DFT results

| formula | space group | system | theory | remark | result | observed |
|---|---|---|---|---|---|---|
| NaCrHfTe4 | Cm | - | DFT-LDA | - | highest spin magnetic moment among all atomic sites 3.284 μ_B | - |
| tetragonal thallium manganese tin telluride Tl2MnSnTe4 | I-42m | - | TPSS | - | highest spin magnetic moment among all atomic sites 4.210 μ_B | - |
| β-Mn2V2O7 | C2/m | -0.8% biaxial strain in the (001) plane | r2SCAN+SOC | - | highest spin magnetic moment among all atomic sites 4.470 μ_B; largest absolute orbital contribution to an atom's magnetic moment 0.002 μ_B | unstrained Mn2V2O7 (alpha, triclinic, P-1): ordered moment 5.19 μB (single crystal, for Mn, 4 K, single-crystal neutron diffraction refinement) |
| MnPtO4 | C2/m | - | LAK | - | highest spin magnetic moment among all atomic sites 3.002 μ_B | - |
| RbMgCrCl6 | P312 | spins alternating (10-10) planes | hybrid DFT (HSE06) | - | highest spin magnetic moment among all atomic sites 2.959 μ_B | - |
| monoclinic C12H20CoN2O12 | C2/m | under an applied pressure of 2 GPa | optB88-vdW | - | highest spin magnetic moment among all atomic sites 2.650 μ_B | - |
| tetragonal rubidium vanadium fluoride Rb2VF4 | I4/mmm | up-up-down magnetic order | hybrid DFT (HSE06) | - | highest spin magnetic moment among all atomic sites 2.703 μ_B; E − E(FM start) -16.10 meV per V atom | - |
| rhombohedral barium manganese gallium oxide Ba2MnGa2O6 | R-3m | - | OFR2 | - | highest spin magnetic moment among all atomic sites 2.812 μ_B | - |
| tetragonal europium palladium ruthenium germanide EuPdRuGe2 | I-4m2 | - | DFT (PBEsol) | - | highest spin magnetic moment among all atomic sites 6.485 μ_B | - |
| tetragonal CsRbVF2Br4 | I-4m2 | - | MS2 | - | highest spin magnetic moment among all atomic sites 0.947 μ_B | - |
| rhombohedral Mn2CrGeS6 | R3 | under uniaxial strain of +3% in the [0001] direction | HISS | - | highest spin magnetic moment among all atomic sites 3.944 μ_B | - |
| hexagonal titanium nickel germanide TiNiGe | P-6m2 | with the lattice vectors of TiIrGe | DFT-LDA | doubtful | highest spin magnetic moment among all atomic sites 0.000 μ_B | - |